With MS-PBEl, we obtain for In3Ag2Co2Sb3 in P3m1 (uniaxial strain ε = -3.6% along [1-100]) a density of states within about 0.2 eV of the Fermi level of 0.502 states/eV per atom. With HLE16, we obtain for Pb4SSeTe2 in C2 an electron effective mass of 0.36 m_e. Calculations on In6TeSe2S3 in P3m1 (uniaxial strain ε = -3% along [11-20]) with PET-OMat-S+D3(BJ) (machine-learned potential) yield an energy relative to the unstrained cell of 4.833 meV/atom and a uniaxial stress, positive in tension of -1.806 GPa. With PBEsol, we obtain for Pt2GeSi2 in P6_3/mmc a volume of 16.4 Å³/atom. With QSGW, we obtain for CdSc2SnO6 in R3 a calculated smallest direct gap of 5.402 eV. Calculations on MnIr2 in C2/m with r2SCAN (remark: not the ground state; doubtful) yield a volume of 13.0 Å³/atom. With PBEsol, we obtain for ZrRhAu in I4mm a density of states within about 0.2 eV of the Fermi level of 0.650 states/eV per atom and a mean Fermi velocity of 2.956 10⁵ m/s. Calculations on A15 Cr3Rh in Pm-3n (ε_biax = +0.5% in the (001) plane) with r2SCAN yield a volume of 12.2 Å³/atom. Calculations on Rb3AgNa2Li2Te4 in Fmm2 with PBEsol yield a formation energy of -0.78 eV/atom. Calculations on ordered Ga0.8Al0.2As in I-4 (ε_biax = +1.5% in the (001) plane) with HSE06@PBE yield a calculated smallest direct gap of 1.278 eV. Experiment gives Ga0.8Al0.2As (alloy, F-43m) a band gap of 1.7 eV (film, host layers of quantum well solar cell). Calculations on CHF3 in P63 (at 3 GPa) with r2SCAN+D3(BJ) yield an electron effective mass of 2.57 m_e. With AM05, we obtain for MoAu3 in I4/mmm a calculated band gap of 0.00 eV. With r2SCAN+rVV10, we obtain for Co2AgCu3 in P4/mmm a density of states within about 0.2 eV of the Fermi level of 0.455 states/eV per atom, a spin polarisation near the Fermi level of -43.18 % and a largest spin moment on one atom of 1.943 μB. With r2SCAN, we obtain for hexagonal FeGe in P6/mmm (uniaxial strain ε = +1.6% along [11-20]) a magnetic moment of 1.12 μB/atom. In the lab, unstrained FeGe (B20, P213) shows a saturation moment per atom of 0.5 μB (bulk, field-saturated helimagnet). Calculations on Ru5Ir in Cmmm with WC yield a calculated band gap of 0.00 eV. Calculations on Ta4Pt3 in P6/mmm with HSEsol yield a density of states within about 0.2 eV of the Fermi level of 0.370 states/eV per atom. With PBEsol, we obtain for Pt2Cd2SeTe3 in I4/mmm a volume of 22.4 Å³/atom. With r2SCAN, we obtain for SrHgGeSe4 in Ama2 (at a pressure of 2 GPa) a volume of 27.0 Å³/atom. Measurements on SrHgGeSe4 (Ama2) at ambient pressure find a volume of 27.61 Å³/atom (293 K, diffraction). With PBEsol, we obtain for LaSb2O4Cl in P4/mmm a hole mass (harmonic mean over directions) of 0.744 m_e, a shear modulus (Hill average) of 33.54 GPa, a Young's modulus (Hill average) of 88.14 GPa, an elastic constant C11 of 175.3 GPa and an elastic constant C12 of 82.45 GPa. With PBEsol, we obtain for ordered BeS0.5Te0.5 in I-42d a lowest optical phonon at the zone centre (negative if imaginary) of 119.7 cm⁻¹. With r2SCAN, we obtain for BaSrCuP2 in Cmc2_1 a calculated band gap of 0.00 eV. Calculations on In2Au2Sn in P3m1 with SCAN yield a calculated band gap of 0.00 eV. With LDA, we obtain for Ag in Fm-3m (-0.75% biaxial strain in the (111) plane) a density of states within about 0.2 eV of the Fermi level of 0.254 states/eV per atom and a mean Fermi velocity of 14.51 10⁵ m/s. With HSE06+D3(BJ), we obtain for HfTaS2Se2 in C2/m (ε_biax = -1.5% in the (100) plane) a calculated band gap of 0.00 eV.